crystal & symmetry & case & functional & remark & result & expt. \\
\hline
SrPdSi3 & I4mm & Ge substituting for Si (5-fold site), 1 in 27 & r2SCAN & - & substitution energy 0.0 eV & - \\
CdI2-type titanium ditelluride & - & sheet, 1 layer & r2SCAN+rVV10 & - & work function 4.9 eV & TiTe2 (1T-CdI2 type, P-3m1): work function 5.5 eV ((001) face, very-low-energy electron diffraction) \\
Sr5Mg intermetallic & P-62m, No. 189 & (10-10) surface plane, 18.2 Å film & BLYP & doubtful & density of states within about 0.2 eV of the Fermi level 0.696 states/eV per atom & - \\
CoPd2Ni5 intermetallic & C2/m, No. 12 & - & PBEsol+DMFT & - & largest lasting moment of a d shell in the paramagnet 1.397 μB; largest instantaneous moment of a d shell 1.802 μB; mass enhancement of the quasiparticles 2.798 & - \\
scandium vanadium iron oxide Sc2VFeO6 & P2_1/c, No. 14 & - & MACE-MPA-0 (machine-learned potential) & - & volume 11 Å³/atom & - \\
strontium zinc fluoride SrZn2F6 & C2/m, No. 12 & (010) surface plane, 8.0 Å film & HSE06 & - & electron affinity 2.2 eV & - \\
nickel tin antimonide Ni2SnSb & - & (010) film, about 10 Å thick (on the ordered crystal's own axes), with In for the outermost Sn & PBEsol & - & work function 4.3 eV & - \\
ordered Mg1.5Zn0.5SnO4 & Imm2, No. 44 & Zn_Mg^× defect (4-fold site), 28-atom cell & LDA & - & theoretical widest gap near the Fermi level 2.081 eV; theoretical gap between filled and empty levels 2.081 eV & - \\
molybdenum nickel boride MoNiB2 & P2_1/m, No. 11 & (010) surface plane, 9.1 Å film & r2SCAN+rVV10 & - & surface energy 3.5 J/m2 & - \\
tantalum molybdenum rhenium selenide TaMo2ReSe8 & Pmm2, No. 25 & In_Mo defect (site 2 of 2), 1 in 4 & rVV10 & - & density of states within about 0.4 eV of the Fermi level 0.549 states/eV per atom; spin polarisation near the Fermi level -2.67 %; net spin moment of the cell 0.567 μB; largest spin moment on one atom 0.246 μB & - \\
Ca6AgGa5 intermetallic & Cmmm, No. 65 & Va_Ca^× defect (next to 2 Ag and 6 Ga), 36-atom cell, from the pure elements & HSE06 & doubtful: it includes the strain energy of another functional's geometry & defect formation energy 1.7 eV & - \\
W2Mo2S5Te3 & Pm & neutral Te vacancy (site 2 of 3), 24-atom cell & r2SCAN+rVV10 & - & mean outward shift of the defect site's first shell of neighbours -0.070 Å; largest shift of a host atom 0.084 Å & - \\
SnPtS4 & P-3m1 & neutral Sn interstitial, 36-atom cell & r2SCANh & doubtful: the step to a band edge, which was taken from another method's bands, may not hold here & theoretical gap between filled and empty levels 0.000 eV & - \\
ScIBr & P2_1/m, No. 11 & - & r2SCAN+D3(BJ) & - & lattice constant a 6.681 Å; lattice constant b 3.896 Å; lattice constant c 6.896 Å; density 4.660 g/cm³; mean distance to the nearest neighbour 2.780 Å; β of the conventional cell 91.29 ° & - \\
HfPtNiZn intermetallic & F-43m, No. 216 & Ti_Hf defect, 25% Ti & r2SCAN & - & density of states within about 0.4 eV of the Fermi level 0.585 states/eV per atom & - \\
TiPo & P63/mmc & - & r2SCAN & - & lattice constant a 3.824 Å; lattice constant c 7.446 Å; density 9.047 g/cm³; mean distance to the nearest neighbour 2.888 Å; shortest distance between two atoms 2.888 Å & a = 3.992, c = 6.569 Å (diffraction) \\
SrCaSn intermetallic & - & (110) film, about 11 Å thick & PBEsol & - & ionization energy 3.3 eV & - \\
NaHCN2 & Pbcm, No. 57 & Ga_C defect, 1 in 8 & LAK & doubtful: it includes the strain energy of another functional's geometry & substitution energy 3.9 eV & - \\
V5Cr & Cmmm & (100) surface, 8.3 Å film & LDA & - & density of states within about 0.2 eV of the Fermi level 1.423 states/eV per atom & - \\
(100)-oriented AuSbS2 surface & P-1, No. 2 & 10.7 Å film & MGGAC & - & theoretical band gap 1.9 eV & - \\
Ag2Al intermetallic & C2/c, No. 15 & (001) surface plane, 4.6 Å film & r2SCAN & - & mean distance to the nearest neighbour 2.780 Å; distance between the film's outermost nuclei 2.483 Å; shortest distance between two atoms 2.775 Å & - \\
Ir5CoAl4 intermetallic & P4/mmm, No. 123 & - & PET-OMat-S (machine-learned potential) & - & volume 14 Å³/atom & - \\
Pb3SnSSe3 & Pmm2, No. 25 & Va_Pb^× defect (site 1 of 3), 32-atom cell, from the pure elements & HSE06 & doubtful & defect formation energy 1.8 eV & - \\
gadolinium nickel aluminum germanide GdNiAl4Ge2 & R-3m, No. 166 & Sn_Ge defect, 1 in 8 & PBEsol & - & density of states within about 0.4 eV of the Fermi level 0.295 states/eV per atom; spin polarisation near the Fermi level -11.61 %; net spin moment of the cell 27.71 μB; largest spin moment on one atom 6.953 μB & - \\
vanadium cobalt silicide VCoSi & R-3m, No. 166 & - & r2SCAN+rVV10 & doubtful: it includes the strain energy of another functional's geometry & energy of formation -0.2 eV/atom & - \\
Pd13In3 intermetallic & Amm2, No. 38 & Zn_In defect (next to 1 In and 11 Pd), 1 in 6 & BEEF-vdW & - & density of states within about 0.4 eV of the Fermi level 0.842 states/eV per atom & - \\
(110)-oriented ordered MgSe0.5Te0.5 surface & P4/mmm, No. 123 & 11.4 Å film & r2SCAN+SOC & doubtful: it includes the strain energy of another functional's geometry & surface energy 0.2 J/m2 & - \\
Sr2Zn7Al & C222 & Ba substituting for Sr, 1 in 6 & HSE06 & - & substitution energy 0.1 eV & - \\
TaRe3S4Te4 & R3m, No. 160 & vanadium-on-tantalum substitution, 1 in 4 & HSEsol & - & density of states within about 0.4 eV of the Fermi level 0.278 states/eV per atom & - \\
magnesium lanthanum arsenide Mg2LaAs2 & P-3m1, No. 164 & (11-20) surface plane, 10.9 Å film & MS0 & - & work function 2.9 eV & - \\
Sr6N2OF3 & C2/m & (010) surface, 5.6 Å film & MS1 & - & work function 2.3 eV & - \\
Sc2CoAl3 intermetallic & P6_3/mmc, No. 194 & - & HSE12s & - & density of states within about 0.4 eV of the Fermi level 0.392 states/eV per atom & - \\